Q: What does r²SCAN, from the Fermi surface give for zirconium disilicide (Fddd)?
A: The mean plasma frequency is 5.58 eV.

Q: What does AMSET (on r²SCAN's bands) give for sodium perrhenate (I4$_{1}$/a)?
A: The mobility of electrons in the photodiode is 1.4 cm²/(V s) and the mobility of holes in the photodiode is 1.0 cm²/(V s).

Task: estimate the r2SCAN result for Ta$_{5}$Ga$_{2}$Sn (Fmmm).
Answer: energy of formation -0.2 eV per atom

Task: estimate the PBEsol result for HfNiGe (Pnma).
Answer: bulk modulus 175 GPa

Q: What does r2SCAN give for a ThHg$_{6}$(0001) slab (R-3)?
A: The work function is 4.0 eV.

Q: What does r2SCAN give for XA-type Fe$_{2}$NiAl?
A: The largest atomic moment is 2.86 μB, the magnetisation is 1.27 T and the size of the spin polarisation at Fermi level is 25 %.
Experiment gives Fe2NiAl (F-43m) a saturation moment per atom of 1.115 μB (inverse Heusler, Hg2CuTi type, SQUID magnetometry).

Q: What does r2SCAN give for a Ta$_{4}$BeAl(221) slab (P4/mcc)?
A: The surface energy is 3.0 J/m².

Task: estimate the time-dependent r²SCAN result for Nb$_{5}$InC$_{2}$ (Immm).
Answer: main peak of electron energy loss by TDDFT 21.1 eV

Q: What does perturbation theory (r²SCAN) give for ScSbS$_{3}$ (Pnma) (temperature: 900, bands: hse06, carriers: holes, doping: 19)?
A: The electronic permittivity, as AMSET was given it is 8.1.

Q: What does r²SCAN+U give for BaLaSmCuO$_{5}$ (Cmmm) (remark: 4f levels left out)?
A: The theoretical band gap is 1.8 eV.

Task: estimate the r2SCAN result for Bi$_{24}$O$_{33}$(PO$_{4}$)$_{2}$ (P222) (remark: without LO-TO splitting).
Answer: top optical phonon 973 cm⁻¹

Q: What does PBEsol give for a WMoB(110) slab (Fmmm)?
A: The surface energy is 3.6 J/m².

Task: estimate the r²SCAN+rVV10 result for ordered ZnTe$_{0.2}$Se$_{0.8}$ (P3m1).
Answer: shear modulus 28 GPa and Young's modulus 73 GPa

Task: estimate the r2SCAN result for Fe$_{5}$Ge$_{2}$ (C2/m).
Answer: volume 12 Å³ per atom

Q: What does r2SCAN give for CuCoO$_{2}$ delafossite?
A: The net moment is 0.0 μB per atom.

Task: estimate the ensemble Monte Carlo (on r²SCAN's valleys corrected by HSE06) result for BaSr2MgSi2O8 (P-3m1).
Answer: fall of the electrons' velocity between the field of its maximum and twice that field 38 %, maximum drift velocity of electrons 1.50 10⁷ cm/s, field at which electrons reach 90% of their maximum velocity 450 kV/cm, electron mobility along the field by Monte Carlo 52 cm²/(V s), field at the electrons' peak velocity 590 kV/cm and mean energy of electrons at 300 kV/cm 0.068 eV

Q: What does r2SCAN give for Mg$_{2}$Sc$_{3}$CrS$_{8}$ (R-3m)?
A: The volume is 21 Å³ per atom.

Task: estimate the r2SCAN result for SrZn$_{5}$ (Pnma).
Answer: density 6.12 g/cm³, energy above competing phases -28 meV/atom, cohesive energy 1.78 eV/atom and states at Fermi level 0.38 per eV per atom

Q: What does r²SCAN+rVV10 give for Cu$_{2}$CdSnSe$_{3}$S (Cm)?
A: The shear modulus is 22 GPa and the Young's modulus is 60 GPa.

Q: What does r2SCAN give for α-aluminium oxide?
A: The electronic permittivity is 3.06, the lowest optical vibration at Γ is 308 cm⁻¹ and the highest vibration at Γ, with the longitudinal shift is 907 cm⁻¹.
As measured, Al2O3 (R-3c) has an electronic permittivity of 3.1 (single crystal, 300 K).

Task: estimate the G₀W₀@r²SCAN (with r²SCAN's spin-orbit coupling added) result for AgZn$_{2}$GaSe$_{4}$ (I-42m).
Answer: theoretical least direct gap by G0W0 with spin-orbit coupling 1.91 eV and theoretical excess of the least direct gap over the band gap by G0W0 with spin-orbit coupling 0.00 eV

Task: estimate the r²SCAN+rVV10 result for KCuZrS$_{3}$ (Cmcm).
Answer: shear modulus 31 GPa and Young's modulus 76 GPa

Q: What does Boltzmann equation in the hybrid HSE06 give for CuZn$_{2}$GaS$_{4}$ (I-42m)?
A: The share of the lattice thermal conductivity that is tunnelling between modes at 300 K by the Boltzmann equation in HSE06 is 1.34 %, the ratio of the best direction's lattice thermal conductivity to the worst's at 300 K by the Boltzmann equation in HSE06 is 1.08, the lattice thermal conductivity in its worst direction at 300 K by the Boltzmann equation in HSE06 is 14.37 W/(m K), the mean width of the phonons, as a share of their frequency, at 300 K by the Boltzmann equation in HSE06 is 2.61 %, the mean lattice thermal conductivity at 300 K by the Boltzmann equation in HSE06 is 14.75 W/(m K) and the mean lattice thermal conductivity in HSE06 at 300 K in grains of 20 nm is 2.28 W/(m K).

Q: What does HSE06 with spin-orbit coupling where it matters, at 300 K give for Sr$_{2}$La$_{2}$MgTi$_{3}$O$_{12}$ (P1) (carriers: electrons)?
A: The density-of-states mass of the electrons in HSE06 is 1.97 mₑ.